DFT results

According to PET-OMAD-S+D3(BJ) (machine-learned potential), an isolated sheet of monoclinic HfZrSn2S8 (hafnium zirconium tin sulfide) (space group No. 6) (1 ML) has a formation enthalpy of -0.99 eV/atom.
At the PBEsol level, a (100) slab of orthorhombic Si3C2Ge (space group No. 44) (film thickness 7.8 Å) shows a mean nearest-neighbour distance of 1.960 Å, a film thickness t from the outermost nuclear positions of 7.873 Å and a shortest nearest-neighbor distance of 1.810 Å.
According to r²SCAN, tetragonal InGaTe5 (indium gallium telluride) (space group No. 82) (remark: doubtful: it includes the strain energy of another functional's geometry) has a mixing enthalpy with respect to I4/m Ga2Te5 and I4/m In2Te5 of 4.999 meV per atom.
At the PBEsol level, a slab cut parallel to the (001) plane of YbTe (ytterbium telluride) (approx. thickness 12 Å, Pb instead of the outermost Yb) shows a mean nearest-neighbour distance of 3.075 Å, an out-of-plane distance between the outermost atoms of 9.593 Å and a nearest-neighbor distance between a substituted site and the rest of the film of 3.075 Å.
According to LDA, a (100) slab of polar orthorhombic ZrO2 (film thickness 10.5 Å) has an electron affinity χ of 4.18 eV. When ZrO2 (phase not stated) is measured, the electron affinity is 2.5 eV.
At the revPBE level, a sheet of SnGe3S5Se3 (remark: doubtful: it includes the strain energy of another functional's geometry) shows a mixing enthalpy ΔH_mix with respect to Sn4S5Se3 and Ge4S5Se3 in the same 2D structure of 14.90 meV per atom.
At the PBE level, a Sn_In center (next to 4 As) in orthorhombic In2AlAs2Sb (space group No. 44) (site fraction 1/10) (remark: doubtful: it includes the strain energy of another functional's geometry) shows an energy of substitution of 0.53 eV.
At the PBE level, a (0001) slab of rhombohedral intermetallic W3Mo (space group No. 166) (film thickness 5.5 Å) shows a vacuum work function of 4.13 eV.
At the PBEsol level, a (10-10) slab of hexagonal close-packed Al (film thickness 9.9 Å) shows a vacuum work function of 4.34 eV. As measured, Al (phase not stated) has a work function of 4.25 eV (average of many determinations).
At the PBE0@PBE level, an isolated sheet of rhombohedral GaAlO3 (gallium aluminum oxide) (space group No. 160) (1 ML) (remark: doubtful) shows an ionisation energy of 7.76 eV.
According to r²SCAN, a S_Cu (q = 0) center in rhombohedral CuCrS2 (copper chromium sulfide) (space group No. 160) (28-atom simulation cell, +3% equibiaxial strain parallel to (0001)) has a total spin magnetic moment of the cell of 20 μ_B and a largest atomic spin magnetic moment of 3.050 μ_B.
According to WC, ScZnSi (space group P-6m2) has an electronic DOS in a window of about ±0.4 eV centered on the Fermi energy of 0.433 states/eV per atom.
At the PBEsol level, a (0001) slab of omega-phase Ti (film thickness 6.5 Å) shows an E_surf of 2.09 J m-2. As measured, Ti (P63/mmc) has a mean surface energy of 1.7 J/m².
According to PBE, a (11-20) slab of trigonal GaAlNAs (space group No. 156) (film thickness 7.2 Å) has a mean nearest-neighbour distance of 2.014 Å, a film thickness t from the outermost nuclear positions of 6.691 Å and a shortest nearest-neighbor distance of 1.815 Å.
According to PET-OMat-S+D3(BJ) (machine-learned potential), trigonal CdZn2TeSe2 (space group No. 156) has an elastic tensor component C44 of 17.46 GPa, a frequency of the highest optical mode at Γ in the computed cell of 223.9 cm^-1 and a mixing enthalpy with respect to P3m1 CdZn2Se3 and P3m1 CdZn2Te3 of 11.54 meV per atom.
According to PBE, a Se_P center in trigonal Ga4PAs2Sb (space group No. 156) (site fraction 1/4) (remark: doubtful: it includes the strain energy of another functional's geometry) has an energy of substitution of 0.10 eV.
At the PBE level, a slab cut parallel to the (100) plane of intermetallic WNb (approximately 10 Å thick) shows an electronic DOS in a window of about ±0.2 eV centered on the Fermi energy of 1.205 states/eV per atom.
According to PBE+D3(BJ), a (0001) slab of alpha-quartz SiO2 (film thickness 10.9 Å) has an electron affinity χ of 4.51 eV. When SiO2 (phase not stated) is measured, the electron affinity is 0.9 eV.
At the revPBE level, a Si_i (q = 0) center in tetragonal Co3NiSi8 (cobalt nickel silicide) (space group No. 139) (relative to the pure elements, supercell of 24 atoms) (remark: doubtful: it includes the strain energy of another functional's geometry) shows an E_f of 3.62 eV.
According to PBEsol, monoclinic Y2Ge2O7 (space group No. 12) has a mean atomic volume of 14.0 Å³ per atom. As measured, Y2Ge2O7 (P41212) has a volume of 13.02 Å³/atom (diffraction).
According to MACE-MPA-0 (machine-learned potential), a Ge_i (q = 0) center in monoclinic Ge3Si (space group No. 12) ((11-20) biaxial strain ε = +1%, 32-atom cell, Si-rich limit) has an E_f of 2.47 eV.
At the PBE+D3 level, InAl3AsPSb2 (space group Cm) shows a hole effective mass (harmonic mean over directions) of 0.159 m₀.
According to PBEsol, InCu7O4 (space group C2/m) has a computed largest energy gap near the Fermi level of 0.257 eV and a computed energy gap between occupied and unoccupied states of 0.257 eV.
At the r²SCAN+SOC level, a B_N center (site 1 of 3) in triclinic Ti6CN5 (space group No. 2) (site fraction 1/10) (remark: doubtful: it includes the strain energy of another functional's geometry) shows an energy of substitution of 2.68 eV.
At the PBE level, a sheet of MoSSe (space group P-3m1) (3 layers) (remark: doubtful) shows an electron affinity χ of 4.33 eV.
At the r²SCAN level, an isolated sheet of W4Te3S5 shows an electronic DOS in a window of about ±0.4 eV centered on the Fermi energy of 0.198 states/eV per atom.
At the PBEsol level, the (11-20) surface of BaAgBi (space group P63/mmc) (4.9 Å film) shows an ionisation energy of 3.67 eV.
At the PBE level, a (10-10) slab of hexagonal VMoN2 (vanadium molybdenum nitride) (space group No. 194) (film thickness 12.1 Å) shows a mean nearest-neighbour distance of 2.066 Å, a film thickness t from the outermost nuclear positions of 11.05 Å and a shortest nearest-neighbor distance of 1.993 Å.
At the PBE level, a (110) slab of cubic intermetallic Nb3W (space group No. 225) (film thickness 4.6 Å) shows a mean nearest-neighbour distance of 2.659 Å, a film thickness t from the outermost nuclear positions of 2.305 Å and a shortest nearest-neighbor distance of 2.628 Å.
At the PBEsol level, a (101) slab of tetragonal Ta2Si (tantalum silicide) (space group No. 140) (film thickness 9.7 Å) shows an electronic DOS in a window of about ±0.2 eV centered on the Fermi energy of 0.833 states/eV per atom.
At the MACE-MPA-0 (machine-learned potential) level, a (100) slab of orthorhombic intermetallic Cu2NiSn (space group No. 31) (film thickness 8.5 Å) shows an E_surf of 0.95 J m-2.
At the PBEsol level, a (11-20) slab of rhombohedral Mg3ZnO4 (magnesium zinc oxide) (space group No. 166) (film thickness 7.5 Å) shows a mean nearest-neighbour distance of 2.035 Å, a film thickness t from the outermost nuclear positions of 5.927 Å and a shortest nearest-neighbor distance of 1.981 Å.